CsCl-type potassium iodide was studied in rSCAN, where its average electron effective mass equals 0.30 m_0. Experiment gives KI (phase not stated) an electron mass of 0.536 m_e (polaron mass, at 5 K or lower, cyclotron resonance).
monoclinic MgSnSi2O7 (C2) was studied in MACE-MPA-0 (machine-learned potential), where its G_Hill equals 68.86 GPa and its aggregate Young's modulus Y (VRH) equals 179.1 GPa.
tetragonal MgCuPCl (P4/mmm) was studied in DFT-PBE, where its crystallographic density D_x equals 3.607 g/cm^3, its ⟨d_NN⟩ equals 2.444 Å, its unit cell dimension a equals 3.811 Å, its unit-cell parameter c equals 4.889 Å and its average distance from the Cl site to its 6 nearest neighbors equals 2.611 Å.
Within DFT-r2SCAN, tetragonal AgTlTe2 (I-4m2) (remark: doubtful) is found to have a near-Fermi-level density of states (DOS, window half-width ≈ 0.2 eV) of 0.364 states/eV per atom.
CsKCa2P2 (Pmmm) was studied in PW91 (remark: doubtful: it includes the strain energy of another functional's geometry), where its E_f equals -0.59 eV atom⁻¹.
Within PET-OMat-S+D3(BJ) (machine-learned potential), BaCu2PI (I4mm) is found to have an E_f of -0.69 eV atom⁻¹.
Within DFT-PBE, monoclinic Li6F5Br (P2/m) (pressure: 6 GPa) is found to have a unit cell dimension a of 5.685 Å, a cell parameter along the b axis of 2.990 Å, a unit-cell parameter c of 7.058 Å, a crystallographic density D_x of 3.005 g/cm^3, a ⟨d_NN⟩ of 1.975 Å and a shortest Li–X distance (X in the first shell) of 1.850 Å.
monoclinic Bi2RuAlO6 (C2/m) was studied in DFT (LDA), where its net magnetization equals 0.00 μB/atom.
An isolated sheet of BiSbTe3 (strained +1.5% along both in-plane axes) was studied in PBE+D3, where its average electron effective mass equals 0.09 m_0.
Within DFT-PBE, orthorhombic ordered Sc0.625In0.375N (Pmm2) (+1.6% [010] uniaxial strain) is found to have an atomic volume of 12.2 Å3/atom.
Within non-SCC DFTB (tight binding), 4H-silicon carbide (P6_3mc) (+2.4% (0001) biaxial strain) (remark: without LO-TO splitting) is found to have an ω_max(Γ) of 768 cm⁻¹. Experimentally, unstrained SiC (3-layer polytype, F-43m) has a highest zone-centre phonon of 795 cm⁻¹ (Raman).
Within vdW-DF-cx, cubic HfV (Pm-3m) (remark: not the ground state) is found to have an atomic volume of 17.6 Å3/atom.
rhombohedral In2GaAlSe6 (R3) was studied in SevenNet-l3i5 (machine-learned potential), where its G_Hill equals 12.31 GPa, its aggregate Young's modulus Y (VRH) equals 34.57 GPa, its elastic tensor component C11 equals 88.31 GPa, its elastic tensor component C12 equals 56.95 GPa, its elastic tensor component C13 equals 39.57 GPa and its elastic tensor component C33 equals 92.26 GPa.
Within DFT-PBE, rhombohedral CoPd (R-3m) is found to have a net magnetization of 1.08 μB/atom. In experiments on CoPd (Fm-3m), the saturation moment per atom is 1.16 μB (extrapolated to 0 K and infinite field, magnetic induction).
Within DFT-PBE, monoclinic LaYNb2O8 (C2) is found to have an E_f of -3.20 eV atom⁻¹.
cubic MnHg (Pm-3m) (fixed MnPd cell) was studied in DFT (LDA), where its near-Fermi-level density of states (DOS, window half-width ≈ 0.4 eV) equals 0.724 states/eV per atom and its maximum atom-resolved spin moment equals 2.781 μ_B.
Within PET-OMat-S (machine-learned potential), tetragonal Fe7CoMnNi5 (P4mm) (remark: without LO-TO splitting) is found to have an ω_max(Γ) of 283 cm⁻¹.
2H-gallium phosphide was studied in DFT (LDA), where its calculated bandgap energy equals 1.27 eV. As measured, GaP (wurtzite, P63mc) has a band gap of 2.13 eV (nanostructure, 4 K).
orthorhombic Mo2VReS8 (Pmm2) (+3% (010) biaxial strain) was studied in DFT (LDA), where its near-Fermi-level density of states (DOS, window half-width ≈ 0.4 eV) equals 0.356 states/eV per atom, its E_strained − E_unstrained equals 21.00 meV/atom and its avg. in-plane stress (+ = tension) equals 6.806 GPa.
CsCu2Br3 (Cmcm) was studied in HSEsol, where its calculated E_g (direct) equals 3.247 eV. As measured, it has an optical gap of 3.89 eV (powder, photoluminescence excitation peak at room temperature).
Within DFT-PBEsol, a sheet of WMoS4 (+1.5% uniaxial strain in its plane, at right angles to a shortest lattice vector) is found to have an E_strained − E_unstrained of 2.643 meV/atom and a 2D uniaxial stress σ (positive in tension) of 1.997 N/m.
Mg3GaP (Pm-3m) was studied in DFT-PBE, where its near-Fermi-level density of states (DOS, window half-width ≈ 0.2 eV) equals 0.550 states/eV per atom, its G_Hill equals 19.05 GPa, its aggregate Young's modulus Y (VRH) equals 49.42 GPa, its elastic tensor component C11 equals 83.76 GPa, its elastic tensor component C12 equals 18.97 GPa and its elastic tensor component C44 equals 13.16 GPa.
orthorhombic InAlSbAs (Pmm2) was studied in GW (G0W0@PBEsol), where its calculated E_g (direct) equals 0.625 eV.
Within DFT-PBE, AuCuSn2 (C2/m) is found to have an E_f of -0.11 eV atom⁻¹.
Within DFT-PBE, monoclinic NiSnP2O8 (C2/m) is found to have a net magnetization of 0.17 μB/atom.
Within DFT-r2SCAN, Ta2RuFe (P4/mmm) (on the lattice of V2RuFe) is found to have a near-Fermi-level density of states (DOS, window half-width ≈ 0.2 eV) of 0.583 states/eV per atom, an average Fermi velocity of 4.635 10⁵ m/s, a spin polarisation of the electronic states near the Fermi level of 38.83 % and a maximum atom-resolved spin moment of 1.466 μ_B.
MnCo2 (P-3m1) was studied in PET-OMat-S (machine-learned potential), where its atomic volume equals 10.2 Å3/atom.
Within DFT-PBEsol, tetragonal GaBN2 (P-4m2) is found to have a polycrystalline transverse sound velocity of 5.769 km/s and a θ_D from elastic constants of 936.7 K.
Mg2ZnO3 (P-3m1) was studied in SevenNet-0 (machine-learned potential), where its atomic volume equals 9.8 Å3/atom.
trigonal Mn2PCl (P3m1) (alternating spin-up and spin-down (11-20) planes) was studied in DFT-PBEsol, where its near-Fermi-level density of states (DOS, window half-width ≈ 0.2 eV) equals 0.598 states/eV per atom, its maximum atom-resolved spin moment equals 3.286 μ_B and its energy relative to the FM-initialized state equals -121.6 meV per Mn atom.
Li2SnTeO6 (R3) was studied in DFT-PBE (remark: without LO-TO splitting), where its ω_max(Γ) equals 721 cm⁻¹.
An isolated sheet of Sn3ICl5 was studied in RPBE, where its directionally averaged hole effective mass (harmonic mean) equals 1.923 m_0.